Computed values

Crystal & Space group & lab value & Theory & Remark & Result \\
\hline
Rb$_2$ZnSiH$_6$(10$\bar{1}$3) slab & P6$_3$mc & - & DFT (r2SCAN) & perhaps lowered by a distortion & E$_{surf}$ 0.15 J/m^2 \\
vanadium technetium silicide (VTcSi$_4$) & P6$_4$22 & - & DFT (r2SCAN) & - & atomic volume 12.6 Å3/atom \\
Rb$_2$BeSiTe$_2$Se$_2$ & Cc & - & r2SCAN+rVV10 & - & ρ$_{calc}$ 4.18 g/cm3; energy relative to the most stable decomposition products 22 meV per atom; cohesion energy 3.50 eV atom⁻¹ \\
CaMn3O6 & P21/c & volume = 10.85 Å³/atom (diffraction) & r2SCAN+U & - & atomic volume 10.9 Å3/atom \\